compound	space group	case	functional	remark	result	experimental value
rhombohedral Ta$_{3}$Nb$_{3}$GaPt	R3	1 + 1 superlattice	r2SCAN meta-GGA	-	V/N 17.3 Å³/atom	-
tetragonal ordered LaYMgAl$_{0.5}$Ga$_{0.5}$	P4mm	1 + 1 superlattice	DFT (PBEsol)	-	V/N 26.1 Å³/atom	-
tetragonal CaMgLa$_{2}$Ga$_{8}$	P$\bar{4}$m2	2 + 2 superlattice	r2SCAN+SOC	-	V/N 20.9 Å³/atom	-
monoclinic SrY$_{2}$Se$_{2}$S$_{2}$	P2	2 + 2 superlattice	DFT (PBEsol)	-	directionally averaged hole effective mass (harmonic mean) 0.573 m0	-
monoclinic ordered Ba$_{0.5}$Sr$_{0.5}$Ag$_{2}$Pd	C2/m	2 + 2 superlattice	r2SCAN meta-GGA	doubtful: differences from other cells or methods may come from unequal k-meshes, smearings or other settings	average DOS within approximately ±0.4 eV of the Fermi level 0.338 states/eV per atom	-
cubic PdGa	Pm$\bar{3}$m	-	DFT-LDA	-	V/N 14.0 Å³/atom	PdGa (P213): volume 14.68 Å³/atom (295 K, diffraction)
FeNiPd3Au	Pmma	2 + 2 superlattice	DFT (PBEsol)	-	average distance between Ni and its 12 nearest neighbours 2.681 Å	-
monoclinic Al$_{2}$SeSBrCl	Pm	2 + 2 superlattice	CAM-B3LYP	doubtful: the k-mesh, or the interpolation on it, may be too coarse	calculated energy band gap 6.82 eV	-
rhombohedral ordered AgAl$_{0.5}$Ga$_{0.5}$O$_{2}$	R$\bar{3}$m	2 + 2 superlattice	r2SCAN+D3(BJ)	-	E$_{f}$ -1.82 eV per atom	-
NbRu2Ti	P4/mmm	-	TASK	-	average DOS within approximately ±0.4 eV of the Fermi level 1.032 states/eV per atom	-
rhombohedral Rh$_{2}$PtTi$_{2}$Al$_{2}$	R3m	1 + 1 superlattice	DFT (PBEsol)	-	electron effective mass 1.34 m0	-
1T-ZrTe$_{2}$	-	-	BEEF-vdW	-	V/N 32.1 Å³/atom	-